[DFT (PBE)] SnWS₂Se₂, nanosheet: work function φ = 5.72 eV
[rigid-ion Morse (force field)] cubic SrTiO3 in Pm-3m, -1% uniaxial strain along [001]: average volume per atom = 12.0 Å³ per atom; vs measured: unstrained SrTiO3 (Pm-3m): volume 11.85 Å³/atom (diffraction)
[DFT (PBE)] MoRu₃ in Pm3̄m: stiffness matrix element C44 = 219.0 GPa, Poisson's ratio νH in the Hill approximation = 0.275, polycrystalline longitudinal elastic wave velocity vl = 6.684 km/s, polycrystalline shear wave velocity = 3.725 km/s, θD from elastic constants = 508.5 K
[CHGNet 0.3.0 (machine-learned potential)] LuIn3 in Pm-3m, -2.4% biaxial strain in the (001) plane: E_strained − E_unstrained = 1.840 meV atom⁻¹, average in-plane normal stress (+ tensile, − compressive) = -0.610 GPa
[optB88-vdW] Zr₂TaNbSi₄ in P2/m, +2% (100) biaxial strain: average DOS within approximately ±0.2 eV of the Fermi level = 0.579 states/eV per atom
[DFT (PBEsol)] Sc₂InAlO₆ in R3: heat of formation = -2.93 eV atom⁻¹
[DFT (r2SCAN)] Zr₃Ge₃N₈ in C2: average volume per atom = 12.8 Å³ per atom
[HSE06@PBE] H2PbAlO2F3 in P-1, -2.4% biaxial strain in the (001) plane: calculated min. direct gap = 5.929 eV
[DFT (r2SCAN)] rosiaite-type strontium metaantimonate: calculated min. direct gap = 3.959 eV
[DFT (PBEsol)] Li₂TaNbO₆ in R3̄: bulk modulus B0 = 149 GPa
[SevenNet-l3i5 (machine-learned potential)] MnAl3N in P4/mmm (remark: doubtful: it relaxed to a cell whose proportions differ from the given one's by over 8%): minimum optical phonon frequency ω_min at the Γ point (imaginary modes negative) = -82.28 cm-1
[hybrid DFT (HSE06)] ZrSnS4 in P3m1: calculated min. direct gap = 2.502 eV
[PBE+D3(BJ)] SnSSe in Cm, -1% uniaxial strain along [010]: mh* (harmonic average over directions) = 0.535 m₀
[PET-OMat-S (machine-learned potential)] ScGaN₂ in R3̄m, -1% (0001) biaxial strain: average volume per atom = 10.5 Å³ per atom
[DFT (PBE)] LaTiTaO6 in Pna21, -2.25% biaxial strain in the (001) plane, other dimensions held: calculated bandgap = 2.98 eV
[DFT (PBE)] NbCr2RuCN in Pm, +2% biaxial strain in the (001) plane: a-axis length = 6.239 Å, cell parameter along the b axis = 3.144 Å, unit cell dimension c = 7.010 Å, ρ = 7.825 g/cm3, average nearest-neighbor distance ⟨dNN⟩ = 1.953 Å, shortest center-to-vertex distance in the Cr coordination polyhedron = 1.812 Å